DFT results

* Ag₃Al₄CuGe₄S₁₆ in P4̄, tetragonal: hybrid DFT (HSE06) theoretical energy gap 3.27 eV
* Al₈O₄₈RhY₂₃ in P1, triclinic: DFT (r2SCAN) mass density 5.01 g/cm3, formation energy ΔEcp relative to the most competing phases 35 meV per atom, cohesive energy of the solid 6.95 eV per atom
* As₇Ba₈Cu₃LiO₃₂S in P1, triclinic: r2SCAN+U (remark: the magnetic order is undecided) largest local moment 0.71 μB, saturation magnetic polarisation Js 0.01 T, E(lowest non-FM order) − E(FM) -6.4 meV per magnetic atom
* LiNiSm₄ in F4̄3m, cubic: DFT (r2SCAN) atomic volume 27.2 Å³ per atom
* C₂UZr in R3̄m, rhombohedral: DFT (r2SCAN) formation energy -0.60 eV per atom
* IrSiZr in Pnma, orthorhombic: DFT (PBEsol) theoretical energy gap 0.00 eV; vs measured: band gap = 0 eV (a metal, no gap)
* FO₃VZn in C2/m, monoclinic: r2SCAN+rVV10 formation energy -2.40 eV per atom
* Al₂La₂PtRu in Pmc2₁, orthorhombic, (1 0 2) facet: DFT (r2SCAN) surface energy σ 1.06 J m⁻²